DFT results

Q: What does HSE06 give for ordered Mg0.5Cd0.5Ag (Fm-3m)?
A: The calculated band gap is 0.00 eV.

Q: What does HSE06 give for ZnCdSeTe (P3m1) (biaxial ε∥ = -4.5%, (0001) plane)?
A: The calculated band gap is 0.81 eV.

Q: What does HSE06 give for NbHf3CN3 (Pm-3m)?
A: The calculated band gap is 0.00 eV.

Q: What does evGW0@PBEsol give for BaCsF3 (R3c)?
A: The calculated band gap is 9.20 eV.

Task: estimate the SCAN result for ordered Sn0.5Ge0.5 (P63mc) (uniaxially strained by +1% along [0001], zero transverse strain).
Answer: calculated band gap 0.00 eV

Q: What does DD-r2SCANH give for β-SrBr2?
A: The calculated band gap is 6.64 eV.

Task: estimate the HSE06 result for ScTaB4 (Immm).
Answer: calculated band gap 0.00 eV

Task: estimate the OFR2 result for TiNi2Al (P63/mmc).
Answer: calculated band gap 0.00 eV
As measured, TiNi2Al (Heusler, Fm-3m) has a band gap of 0 eV (a metal, no gap).

Q: What does LDA (VWN) give for ordered Ba2Zn0.5Cd0.5 (Cmmm) (biaxial ε∥ = -4.5%, (001) plane)?
A: The calculated band gap is 0.00 eV.

Task: estimate the r2SCANh result for 2H-SnS2 (P-3m1) (+1.6% biaxial strain in the (10-10) plane, other dimensions held).
Answer: calculated band gap 2.42 eV
In the lab, unstrained SnS2 (hexagonal, P-3m1) shows a band gap of 2.3 eV.

Q: What does optB86b-vdW give for BaNi2As2 (I4/mmm) (on the lattice of BaRu2As2)?
A: The calculated band gap is 0.00 eV.
Experiment gives unstrained BaNi2As2 (I4/mmm) a band gap of 0 eV (metallic, no gap).

Q: What does BEEF-vdW give for MgMoN2 (P63/mmc) (-1% uniaxial strain along [0001])?
A: The calculated band gap is 0.68 eV.